Computed values

- Ta3HfC4 [Pm-3m, cubic]: DFT (PBEsol) lowest optical phonon at the zone centre (negative if imaginary) 152.3 cm⁻¹
- MgS [Fm-3m, cubic], lattice parameters set to MgSe values: DFT (PBEsol) theoretical band gap 2.42 eV
- AlB2-type ScB2 [P6/mmm, hexagonal]: PET-MAD-S 1.6 (machine-learned potential) volume 10.0 Å³ per atom; vs observed: volume = 10.08 Å³/atom (diffraction)
- cubic BP, +2.4% strain applied along the [001] axis: GW (G₀W₀@PBE) theoretical smallest direct gap 4.168 eV; vs observed: BP (F-43m): smallest direct gap = 4.25 eV (film, photo- and electroreflectance)
- AlB2-type YB2, -1.2% equibiaxial strain in (0001): r2SCAN meta-GGA resistivity from phonons at 300 K (in the basal plane) 13.08 μΩ cm, resistivity from phonons at 300 K (along c) 15.11 μΩ cm, electron-phonon coupling constant λ 0.415, electrons' mean free path at 300 K 10.03 nm; vs observed: unstrained YB2 (AlB2 type, P6/mmm): resistivity = 39 μΩ cm (single crystal, in the basal plane); unstrained YB2 (P6/mmm): resistivity = 39 μΩ cm (300 K)
- InGaPAs [R3m, rhombohedral]: DFT (PBEsol) elastic constant C33 133.9 GPa, elastic constant C44 32.09 GPa, Poisson's ratio (Hill average) 0.271, Vickers hardness (empirical estimate) 5.510 GPa, longitudinal speed of sound in a polycrystal 4.808 km/s, transverse speed of sound in a polycrystal 2.697 km/s
- tetragonal PbTiO3, P = 12 GPa: DFT (PBEsol) lattice constant a 3.841 Å, density 8.785 g/cm³, mean distance to the nearest neighbour 2.021 Å, shortest distance from Pb to its first shell of neighbours 2.583 Å, longest distance from Pb to its first shell of neighbours 2.721 Å; vs observed: PbTiO3 (P4mm) at ambient pressure: density = 7.9 g/cm³ (single crystal); PbTiO3 (tetragonal perovskite, P4mm) at ambient pressure: a = 3.903, c = 4.144 Å (298 K)
- PtCoO2 [R-3m]: DFT (PBEsol) (remark: doubtful) phonon-limited resistivity at 300 K 3.9 μΩ cm; vs observed: resistivity = 1.82 μΩ cm (in the basal plane, 295 K, ion-beam-patterned bars)
- LiBC [P63/mmc, hexagonal], -0.5% strain applied along the [1-100] axis: DFT (PBEsol) shear modulus (Hill average) 136.7 GPa, Young's modulus (Hill average) 318.8 GPa, energy relative to the unstrained cell 0.415 meV/atom, uniaxial stress, positive in tension -3.247 GPa, Poisson's ratio (Hill average) 0.166
- TaNb2 [I4/mmm, tetragonal]: r2SCAN meta-GGA lowest optical phonon at the zone centre (negative if imaginary) 148.9 cm⁻¹
- ScInN2 [P3m1]: DFT (PBE) static dielectric constant 13.3
- TaNbC2 [P-4m2]: DFT (PBEsol) (remark: without LO-TO splitting) highest zone-center phonon 719 cm⁻¹